monoclinic ordered Sn0.5Ge0.5O2(001) surface (P21/c, monoclinic), 5.0 Å film by HSE06@PBE => calculated smallest direct gap 2.372 eV
h-MgO (P63/mmc, hexagonal) by r2SCAN meta-GGA => calculated smallest direct gap 3.899 eV; vs observed: MgO (rock-salt, Fm-3m): band gap = 7.8 eV (approximate)
rutile HfO2 (P42/mnm), (001) surface, 4.9 Å film by HSE06@PBE => calculated smallest direct gap 4.125 eV; vs observed: bulk HfO2 (monoclinic, P21/c): smallest direct gap = 5.61 eV (powder, 300 K, diffuse reflectance)
monoclinic Mo3S4Se2 (Cm, monoclinic), sheet, 1 layer by HSE06@PBE => calculated smallest direct gap 2.259 eV
In6Se5S (Cm) by PBE+D3(BJ) => calculated smallest direct gap 0.349 eV
rhombohedral SbScSeTe2 (R3m, rhombohedral) by LDA (VWN) => calculated smallest direct gap 0.960 eV
orthorhombic ClIn(100) surface (Cmcm, orthorhombic), 4.3 Å film by r2SCAN meta-GGA => calculated smallest direct gap 2.901 eV
zinc-blende CTi (F-43m, cubic) by HSE06 hybrid DFT => calculated smallest direct gap 1.099 eV
GaN(10-10) surface, 8.3 Å film by r2SCAN meta-GGA => calculated smallest direct gap 1.990 eV; vs observed: bulk GaN (2H, P63mc): band gap = 3.4 eV
orthorhombic AlAs2In2N(100) surface (Imm2, orthorhombic), 7.7 Å film by DFT (PBE) => calculated smallest direct gap 0.152 eV
AgCuIn2S4 (I-4), (100) surface, 14.0 Å film by r2SCAN meta-GGA => calculated smallest direct gap 1.240 eV
half-Heusler NiSiTi(110) surface, 3.9 Å film by DFT (PBEsol) (remark: doubtful: the gap is so narrow that the bands may be crossed or inverted) => calculated smallest direct gap 0.215 eV